With TPSS, we obtain for LaYO3 (space group R-3, no. 148) ((11-20) in-plane biaxial strain of +1.5%) a calculated VBM–CBM gap of 4.22 eV.
Calculations on CsY5S8 (space group C2/m, no. 12) (-3.6% biaxial (001) strain at constant perpendicular cell length) with PBEsol yield a calculated VBM–CBM gap of 1.73 eV.
With M05-2X, we obtain for C2H5N11O2 (space group P-1, no. 2) (at 1.5 gigapascals) a calculated VBM–CBM gap of 6.19 eV.
Calculations on MnZnF4 (space group Pnc2, no. 30) with HSE06 (remark: not the ground state) yield a calculated VBM–CBM gap of 3.84 eV.
With HSE06, we obtain for CuGaSiSe4 (space group Aem2, no. 39) a calculated VBM–CBM gap of 1.42 eV.
With HSE12s, we obtain for Ru2Co3Pd2 (space group C2/m, no. 12) (keeping the Fe2Co3Pd2 lattice) a calculated VBM–CBM gap of 0.00 eV.
With LDA, we obtain for PbH3Cl (space group Cmc21, no. 36) (at 1 gigapascals) a calculated VBM–CBM gap of 3.22 eV.
With LDA, we obtain for Ruddlesden-Popper Sr2SnO4 (space group I4/mmm, no. 139) a calculated VBM–CBM gap of 2.65 eV. Measurements on Sr2SnO4 (Cmce) find an optical gap of 4.6 eV (roughly, at an unstated temperature, by optical absorption).
Calculations on NbZrSe2Te2 (space group C2/m, no. 12) with r²SCAN+D3(BJ) yield a calculated VBM–CBM gap of 0.00 eV.
With HSE06, we obtain for KTe (space group P-62m, no. 189) (at 0.5 gigapascals) (remark: doubtful: differences from other cells or methods may come from unequal k-meshes, smearings or other settings) a calculated VBM–CBM gap of 0.89 eV.
With mBEEF, we obtain for NbW2Mo3Co7 (space group R3m) (-3.6% biaxial strain in the (0001) plane) a calculated VBM–CBM gap of 0.00 eV.
With PBEsol+SOC, we obtain for K2NiF4-type Ba2ZrO4 (strained +4.5% in shear between [001] and [100]) a calculated VBM–CBM gap of 3.02 eV.
Calculations on K2ZrTaO6 (space group Fm-3m) with PBEsol yield a calculated VBM–CBM gap of 0.00 eV.
Calculations on Mo2FeGaN (space group P4/mmm) (on the lattice of Cr2FeGaN) with HSE06 yield a calculated VBM–CBM gap of 0.00 eV.
Calculations on Co6Al5Ga3 (space group Pm) (Pm order with 58% unlike pairs) with PBEsol yield a calculated VBM–CBM gap of 0.00 eV.
With HSE06, we obtain for Hg3SnTe3S (space group Cm, no. 8) a calculated VBM–CBM gap of 0.00 eV.
Calculations on ZrInAl2 (space group P4/mmm, no. 123) with HSEsol+SOC yield a calculated VBM–CBM gap of 0.00 eV.
Calculations on AuAl3In2Se8 (space group P-4) with HSE12 yield a calculated VBM–CBM gap of 1.71 eV.
Calculations on Cs4KCuO2Te (space group P4/mmm, no. 123) (keeping the Cs4KCuO2Se lattice) with evGW0@r²SCAN yield a calculated VBM–CBM gap of 2.02 eV.
Calculations on Ca2Sn2SeS3 (space group I4/mmm, no. 139) with HSE06 yield a calculated VBM–CBM gap of 0.00 eV.
With WC, we obtain for TlCu2InCl6 (space group R-3, no. 148) (uniaxial [11-20] strain of -2.25%) a calculated VBM–CBM gap of 1.33 eV.
Calculations on Sb2Si3S9 (space group P63/m, no. 176) ((0001) in-plane biaxial strain of +2%) with HSE06+D3(BJ) yield a calculated VBM–CBM gap of 2.86 eV.
Calculations on PtNi6Cu (space group P4/mmm, no. 123) with r²SCAN+rVV10 yield a calculated VBM–CBM gap of 0.00 eV.
With HSE06+D3, we obtain for C13H10N4O5 (space group C2, no. 5) ((010) in-plane biaxial strain of +1.5%) a calculated VBM–CBM gap of 2.99 eV.